Calculated properties

potassium lanthanum copper selenide KLa2CuSe6 [C2/c, monoclinic] / HSE06 / theoretical lowest direct bandgap: 1.56 eV
sodium metathioantimonite [P21/c, monoclinic] / PBE / theoretical lowest direct bandgap: 1.22 eV; vs lab value: NaSbS2 (alloy, Fm-3m): smallest direct gap 2.0 eV (film, optical absorption)
Zn2Lu3P3S2 [R-3m, rhombohedral] / HSE06 / theoretical lowest direct bandgap: 2.16 eV
sodium copper indium bromide Na2CuInBr6 [R3, rhombohedral] / HSE06 / theoretical lowest direct bandgap: 2.64 eV
cesium beryllium borate fluoride [R32, rhombohedral] / HSE06 / theoretical lowest direct bandgap: 8.01 eV; vs lab value: optical gap 8.23 eV (UV absorption edge)
CsLi3N12 [P-4, tetragonal] / r2SCAN / theoretical lowest direct bandgap: 4.39 eV
radium tantalum chloride RaTaCl7 [P312, trigonal] / PBE / theoretical lowest direct bandgap: 2.04 eV
lithium bismuth oxide LiBiO2 [P4mm, tetragonal] / HSE06 / theoretical lowest direct bandgap: 2.56 eV
HgXe [Pm-3m, cubic] / HSE06 / theoretical lowest direct bandgap: 3.87 eV
InAlCm2O6 [P21/c, monoclinic] / HSE06 / theoretical lowest direct bandgap: 5.05 eV
praseodymium oxyselenide [P-3m1, trigonal], spin-restricted / PBE (remark: 4f levels left out) / theoretical lowest direct bandgap: 2.75 eV
rubidium gold phosphide Rb2AuP [Cmcm, orthorhombic] / HSE06 / theoretical lowest direct bandgap: 1.45 eV
corundum-type Ta2Mg4O9 [P-3c1, trigonal] / HSE06 / theoretical lowest direct bandgap: 6.03 eV / calculated density: 6.20 g/cc / E_hull (compound itself excluded from the hull): -28 meV atom⁻¹
Fr2MgSnTe4 [C2/c] / HSE06 / theoretical lowest direct bandgap: 1.35 eV
barium zinc arsenide BaZn2As2 [P-3m1, trigonal] / HSE06 / theoretical lowest direct bandgap: 1.09 eV
thallium chromium fluoride TlCrF3 [I4/mcm, tetragonal] / r2SCAN / theoretical lowest direct bandgap: 1.39 eV
Ba2TiO4 [Ama2] / HSE06 / theoretical lowest direct bandgap: 5.40 eV
rubidium gold chloride RbAuCl3 [C2/m, monoclinic] / HSE06 / theoretical lowest direct bandgap: 0.98 eV / theoretical band gap with SOC: 0.87 eV
Sr2PtTiO5 [Pmm2] / HSE06 / theoretical lowest direct bandgap: 2.73 eV / calculated density: 6.95 g/cc / E_hull (compound itself excluded from the hull): 38 meV atom⁻¹
C4N2Cl8 [P-1, triclinic] / r2SCAN+D4 / theoretical lowest direct bandgap: 2.86 eV
K2SbAs3Te2 [P-1] / r2SCAN / theoretical lowest direct bandgap: 1.14 eV / theoretical band gap with SOC: 1.00 eV
Y2LuO4I [Cmcm, orthorhombic] / HSE06 / theoretical lowest direct bandgap: 5.59 eV / calculated density: 6.48 g/cc / E_hull (compound itself excluded from the hull): 41 meV atom⁻¹
PbGeTe2 [R3m, rhombohedral] / HSE06 / theoretical lowest direct bandgap: 1.25 eV
rubidium palladium fluoride RbPd2F5 [Imma, orthorhombic] / HSE06 / theoretical lowest direct bandgap: 2.54 eV
magnesium indium selenide Mg2In2Se5 [Imm2, orthorhombic] / HSE06 / theoretical lowest direct bandgap: 1.37 eV
RbAu3Se2 [P-3m1] / HSEsol / theoretical lowest direct bandgap: 2.56 eV / calculated density: 7.90 g/cc / E_hull (compound itself excluded from the hull): -30 meV atom⁻¹
BiInO3 [Pnma] / HSE06 / theoretical lowest direct bandgap: 3.87 eV
Sr3CaSb2O9 [P-3m1] / r2SCANh / theoretical lowest direct bandgap: 3.44 eV / theoretical band gap with SOC: 3.22 eV / calculated density: 5.59 g/cc / E_hull (compound itself excluded from the hull): 42 meV atom⁻¹
potassium sodium chromium oxide KNaCr2O4 [R-3m, rhombohedral] / r2SCAN+U / theoretical lowest direct bandgap: 3.28 eV
TaTe2Br6 [C2/m, monoclinic] / HSE06 / theoretical lowest direct bandgap: 1.44 eV
CuAsCl [R-3m, rhombohedral] / HSE06 / theoretical lowest direct bandgap: 0.81 eV
cesium silver copper fluoride Cs2AgCuF8 [Immm, orthorhombic] / HSE06 / theoretical lowest direct bandgap: 3.82 eV